DFT results

Task: estimate the SevenNet-l3i5 (machine-learned potential) result for HfZr2SnO8 (I-4, tetragonal).
Answer: volume per atom 11.7 Å³/atom

Task: estimate the DFT (LDA) result for KNaSe (F-43m, cubic).
Answer: volume per atom 30.1 Å³/atom
Experimentally, KNaSe (Pnma) has a volume of 28.00 Å³/atom (diffraction).

Task: estimate the PBE+D3(BJ) result for HfSnS2Se2 (P2/m, monoclinic).
Answer: volume per atom 23.6 Å³/atom

Q: What does DFT (LDA) give for SiGeC2 (P-4m2)?
A: The volume per atom is 10.9 Å³/atom.

Q: What does SevenNet-0 (machine-learned potential) give for ScAlN2 (P4/mmm, tetragonal)?
A: The volume per atom is 10.1 Å³/atom.

Task: estimate the DFT-PBE result for gray antimony (Sb).
Answer: volume per atom 31.8 Å³/atom
In experiments on it, the volume is 29.99 Å³/atom (78 K, diffraction).

Task: estimate the EAM (force field) result for Al2Cu (Cmcm, orthorhombic).
Answer: volume per atom 13.6 Å³/atom
In experiments on Al2Cu (I4/mcm), the volume is 14.96 Å³/atom (diffraction).

Q: What does GFN1-xTB (tight binding) give for TaNbW2Se8 (Pmm2)?
A: The volume per atom is 18.5 Å³/atom.

Q: What does BLYP+D3(BJ) give for In6SbAs4P (Cm, monoclinic)?
A: The volume per atom is 29.6 Å³/atom.

Task: estimate the PET-OMAD-S (machine-learned potential) result for Li2SiO3 (Cmc2_1, orthorhombic).
Answer: volume per atom 9.8 Å³/atom
Experiment gives it a volume of 9.83 Å³/atom (298 K, diffraction).

Task: estimate the DFT-PBEsol result for Sc2GaAlSe6 (R3, rhombohedral).
Answer: volume per atom 22.3 Å³/atom

Task: estimate the DFT-PBE result for Sn3Si3Ge10 (Imm2, orthorhombic).
Answer: volume per atom 25.4 Å³/atom